First-principles data

trigonal Zr₃NbAl₂C₂ (space group P3m1), under biaxial strain of +2% in the (0001) plane by r²SCAN -> calculated band gap 0.00 eV
monoclinic Pd₄Cu₃Sn₂ (space group C2/m), under biaxial strain of -2% in the (100) plane by HISS -> calculated band gap 0.00 eV
chalcostibite CuSbS2 (space group Pnma), at 1.5 GPa by HSE06 -> calculated band gap 1.75 eV [experiment: CuSbS2 (Pnma): optical gap 1.4 eV (taken as an indirect edge, at an unstated temperature, by diffuse reflectance, on a powder)]
baddeleyite-type TaNO, P = 15 GPa by optB86b-vdW -> calculated band gap 1.91 eV [experiment: TaNO (P21/c) at ambient pressure: band gap 2.4 eV]